DFT results

Within r2SCAN, In4SbAs3 [I-42m] is found to have a V/N of 30.1 Å³ per atom.
PbNbS₃ [Pc] was studied in PBEsol, where its ratio of S(p) PDOS to total DOS at EF equals 47 %.
Experiment gives MgCuAs (P4/nmm) a volume of 16.31 Å³/atom (diffraction). Within HSEsol, MgCuAs [P4/nmm] is found to have a V/N of 16.1 Å³ per atom.
Within r2SCAN, CaPm₂O₄ [Pbam] is found to have a D_calc of 6.29 g/cm3.
BaGa₂Se₄ [I422] was studied in PBE, where its V/N equals 29.9 Å³ per atom.
Within HSE06, LuYN₂ [R3̄m] is found to have a theoretical bandgap energy of 0.97 eV.
Measurements on Na4HgP2 (R-3m) find a volume of 26.32 Å³/atom (diffraction). Within HSE06, Na₄HgP₂ [R3̄m] is found to have a V/N of 26.4 Å³ per atom.
Sr₂CuFeO₃Se [P4/nmm] was studied in r2SCAN, where its enthalpy of formation equals -2.08 eV per atom.
Measurements on EuRu4Sb12 (Im-3) find a saturation moment per atom of 0.429 μB (filled skutterudite, single crystal, printed per Eu). EuRu4Sb12 [Im-3] was studied in r2SCAN (remark: the magnetic order is undecided), where its total magnetic moment per atom equals 0.38 μB/atom.
Within DD-RSH-CAM, tetragonal lithium metaborate is found to have a theoretical DD-RSH-CAM minimum direct gap minus fundamental gap of 0.04 eV.
Within r2SCAN, Sr₃Cu₄As₄ [Immm] is found to have a total magnetic moment per atom of 0.00 μB/atom.
Within r2SCAN, YbMo₆S₈ [P1̄] is found to have a theoretical bandgap energy of 0.00 eV.
Within r2SCAN, EuAuAl [Pnma] is found to have an enthalpy of formation of -0.73 eV per atom.
Within r2SCAN, AcP (actinium phosphide) [Fm3̄m] is found to have an optical dielectric constant calculated with r2SCAN of 14.67.
Within HSE06, NbI₄ (niobium tetraiodide) [Cc] is found to have a theoretical direct band gap of 0.89 eV.
Within HSE06, GeSiO₄ [C2] is found to have a total magnetic moment per atom of 0.00 μB/atom.
LiCuFeF6 [P42nm] was studied in r2SCAN, where its total magnetic moment per atom equals 0.00 μB/atom.
Sr₄Mn₃O₉ [P6̄] was studied in r2SCAN+U, where its largest local moment equals 4.16 μ_B, its μ0M equals 0.00 T and its energy advantage of parallel spin alignment over the best alternative arrangement equals -74 meV per magnetic atom.
LiMo2O4 [P2/m] was studied in r2SCAN+U, where its total magnetic moment per atom equals 0.00 μB/atom.
CoTeSe [Pmn2₁] was studied in r2SCAN, where its largest local moment equals 1.16 μ_B, its μ0M equals 0.20 T, its unsigned degree of spin polarisation at EF equals 100 % and its energy advantage of parallel spin alignment over the best alternative arrangement equals 69 meV per magnetic atom.
ZnIn2S4 [Imma] was studied in PBE, where its enthalpy of formation equals -0.49 eV per atom.
Be₃MnTe₄ [I4̄2m] was studied in HSE06, where its redshift of the HSE06 gap Eg upon FM alignment of the moments equals 0.51 eV and its HSE06 band gap in the ferromagnetic state equals 1.97 eV.
MgBeI₄ [I4₁/a] was studied in r2SCAN+rVV10, where its V/N equals 35.8 Å³ per atom.
Rb₂BeMnO₄ [C2] was studied in PBE, where its theoretical bandgap energy equals 0.22 eV.